At the r²SCAN+rVV10 level, LiRh5In6 (Pmmn) shows a volume of 16.4 Å³/atom.
At the r²SCAN level, Ca15Ti15Tc2O48 (P1) shows a density of 4.24 g/cm³, an energy above competing phases of 31 meV/atom and a cohesive energy of 6.42 eV/atom.
At the r²SCAN level, Ca2RuO4 (P21/c) shows a magnetic moment of 0.29 μB/atom.
At the HSEsol level, Na2PaTaO6 (P21/c) shows a formation energy of -3.01 eV/atom.
At the r²SCAN level, NaTa7Nb2W4Se2 (P4/mmm) shows a formation energy of -0.29 eV/atom.
At the r²SCAN level, the (001) surface of Ba2V2Te2O11 (P21/m) shows a surface energy of 0.48 J/m2.
At the r²SCAN level, Li2ScGe2 (I4/mmm) shows a density of 3.97 g/cm³, an energy above competing phases of 46 meV/atom, a cohesive energy of 3.53 eV/atom and a states at Fermi level of 0.24 per eV per atom.
At the r²SCAN level, the (001) surface of Li6Nb2O7 (P-1) shows a surface energy of 0.62 J/m2.
According to r²SCAN+rVV10, Zn3OF4 (P-4m2) has a density of 4.21 g/cm³, an energy above competing phases of 192 meV/atom and a cohesive energy of 3.59 eV/atom.
According to r²SCAN, ScZr2Ti2N4 (C2/m) has a bulk modulus of 218 GPa.
According to RPA on RPBE's orbitals, for r²SCAN's lowest face, Ag4Cd2Al3 (R3m) has a surface energy by the RPA of 0.72 J/m².
At the r²SCANh level, CuZn7Ge8O23F (Pm) (non-spin-polarized) shows a computed band gap of 0.53 eV.
According to r²SCAN, Ta2Mn2Co3NiSb4 (C2) has a formation energy of -0.30 eV/atom.
At the r²SCAN+rVV10 level, Mn3Pd2 (Cmcm) shows a volume of 14.6 Å³/atom.
According to r²SCAN+rVV10, the (01-12) surface of BeCO3 (R-3) has a surface energy of 0.58 J/m2.
According to HSE, scrutinyite-type SnO2 has a volume of 11.8 Å³/atom. Measurements on SnO2 (P42/mnm) find a volume of 11.92 Å³/atom (diffraction).
According to r²SCAN+rVV10, TlVO3 (P21/m) has a volume of 15.7 Å³/atom.
According to r²SCAN, the (10-10) surface of Ag35Se (P-6m2) has a surface energy of 0.85 J/m2.
At the r²SCAN level, Sn32GeS7F48 (R3) shows a formation energy of -1.98 eV/atom.
At the r²SCAN level, CsSc3Th2Se6 (R-3m) shows a density of 6.61 g/cm³, an energy above competing phases of 38 meV/atom, a cohesive energy of 5.09 eV/atom and a states at Fermi level of 0.59 per eV per atom.
At the r²SCAN level, the (10-10) surface of Zr4MoC4N (P63/mmc) shows a work function of 3.52 eV.
According to r²SCAN, Cu2Ta2W2O11Te2 (I4/mmm) has a density of 6.63 g/cm³, an energy above competing phases of 113 meV/atom, a cohesive energy of 5.99 eV/atom and a states at Fermi level of 0.18 per eV per atom.
At the r²SCAN level, Zr18SnAs9Te17 (P3m1) shows a bulk modulus of 29 GPa.
At the r²SCAN level, the (023) surface of HfTi2Si6 (Cmcm) shows a surface energy of 1.53 J/m2.